RbCuFCl2 [I4/mcm] by GGA-PBEsol -> volume 21 Å³/atom
Cd3S2Se [C2/c] by PET-OMAD-S+D3(BJ) (machine-learned potential) -> volume 20 Å³/atom
TiCoNi6 [P4/mmm] by GGA-PBEsol -> volume 11 Å³/atom
RbCdIrCl6 [C2] by HSE06 hybrid DFT -> volume 30 Å³/atom
Mg3ScNi4 [P4/mmm] by r2SCAN+rVV10 -> volume 14 Å³/atom
SrLa2CuAg5 [Amm2] by r2SCAN meta-GGA -> volume 25 Å³/atom
GaAl5SbAs5 [Pmm2] by GGA-PBEsol -> volume 24 Å³/atom
Ni2AuZn [P4/mmm] by SevenNet-l3i5 (machine-learned potential) -> volume 13 Å³/atom
Ta4Re2MoIr [Pmmm] by HSE06 hybrid DFT -> volume 16 Å³/atom
Mg4ZnSTeSe3 [P1] by HSE06 hybrid DFT -> volume 26 Å³/atom
YHfP2 [R-3m] by PET-MAD-S 1.6 (machine-learned potential) -> volume 20 Å³/atom
h-BN [P63/mmc] by GFN1-xTB (tight binding) -> volume 9 Å³/atom [lab value: volume = 9.04 Å³/atom (diffraction)]